DFT results

crystal, symmetry, system, functional, remark, result, lab value
Al4Ru3MnMg4, Immm, -, DFT-PBEsol, -, net magnetic moment 0.23 μB per atom, -
AgKCsSb, P21/m, -2.4% biaxial strain in the (001) plane, DFT-PBEsol, -, volume 35.8 Å³ per atom, -
SnHfS4, P-3m1, +0.5% biaxial strain in the (0001) plane, CAM-B3LYP, -, calculated smallest direct gap 5.443 eV, -
Pb5SSe3Te, I4mm, -2.25% uniaxial strain along [001], DFT-PBEsol, -, "energy relative to the unstrained cell 4.582 meV/atom; uniaxial stress, positive in tension -2.634 GPa", -
MgCs2C2O6, R-3m, -, TPSS, -, mean electron effective mass 0.66 electron masses, -
TaTiCSe2, P3m1, -, rVV10, -, elastic constant C33 76.52 GPa; elastic constant C44 12.12 GPa; Poisson's ratio (Hill average) 0.277, -
GaAu3Ba2, Pmm2, -, PET-MAD-S 1.6 (machine-learned potential), -, volume 28.3 Å³ per atom, -
Al2AsSb, I-42d, -, DFT-PBEsol, -, volume 25.9 Å³ per atom, -
TiCl4, I-42m, -, GLLB-SC, -, calculated band gap 5.33 eV, -
ZnPb3Se2Te2, R3m, -, PET-MAD-S 1.6 (machine-learned potential), without LO-TO splitting, highest zone-center phonon frequency 152 cm⁻¹, -
Na2LaScSeS3, Pm, -, AM05, -, formation energy -1.80 eV per atom, -
SrLiSb, P4/nmm, -, DFT-r2SCAN, -, hole mass (harmonic mean over directions) 0.304 m_e, -
cubic PbCsCl3, -, -, DFT-PBEsol, -, volume 35.4 Å³ per atom, volume 35.22 Å³/atom (diffraction)
Pt5Ag3, Amm2, -, M11-L, doubtful, density of states within about 0.2 eV of the Fermi level 0.476 states/eV per atom, -
SnCuYSe2S, Cc, -, DFT-PBEsol, -, calculated band gap 0.99 eV, -
GaScO3, R-3c, -, HISS, -, volume 10.1 Å³ per atom, -
ZnHgMg2Te4, Pmm2, +0.8% biaxial strain in the (100) plane, r2SCAN+D3(BJ), -, static dielectric constant 10.9, -
MoWTa2Se8, P3m1, -, r2SCAN+rVV10, -, calculated band gap 0.00 eV, -
FeB, Pnma, on the lattice of VB, DFT-r2SCAN, without LO-TO splitting, highest zone-center phonon frequency 780 cm⁻¹, -
Sr3SSe2, P-3m1, "+1% uniaxial strain along [1-100], other dimensions held", DFT-HSE06, -, lowest optical phonon at the zone centre (negative if imaginary) 75.89 cm⁻¹, -
TiHf3Se8, P1, -, MS0, -, volume 22.8 Å³ per atom, -
NbSrNO2, I4cm, -, DFT-HSE06, -, lattice constant a 5.561 Å; lattice constant c 8.640 Å; density 5.631 g/cm³; mean distance to the nearest neighbour 2.037 Å, -
AlZnNi3Y, P2/m, -, MACE-MPA-0 (machine-learned potential), -, volume 14.9 Å³ per atom, -
CuAu-ordered AlCuS2, -, -, AM05, -, volume 18.4 Å³ per atom, AlCuS2 (I-42d): volume 18.57 Å³/atom (diffraction)